First-principles data

[PBE] PdSeS (space group Pca21): calculated electronic band gap = 0.6 eV [experiment: PdSeS (PdS2 type): band gap = 0.65 eV]
[HSE06] Ta₂Te₃S, ultrathin sheet: calculated electronic band gap = 0.0 eV
[MS2] hexagonal close-packed aluminium, (0001)-oriented surface, d_slab = 11.7 Å: calculated electronic band gap = 0.0 eV [experiment: bulk Al (phase not stated): band gap = 0 eV (a metal, no gap)]
[PBE+rVV10L] rhombohedral HgSiCSe (space group R3m), ultrathin sheet, 2-layer slab: calculated electronic band gap = 0.0 eV
[r2SCAN] InScO3 (space group R3c): calculated electronic band gap = 3.5 eV
[PBEsol] Zn2Te3O8 (space group C2/c): calculated electronic band gap = 3.2 eV [experiment: band gap = 3.75 eV (single crystal, optical absorption)]
[r2SCAN] monoclinic In₂Ga₂AlP₅ (space group Cm), (0 1 0)-oriented surface, d_slab = 6.0 Å: calculated electronic band gap = 0.8 eV
[PW91] orthorhombic Tl₂Ga₂TeSe₃ (space group Fmm2): calculated electronic band gap = 0.3 eV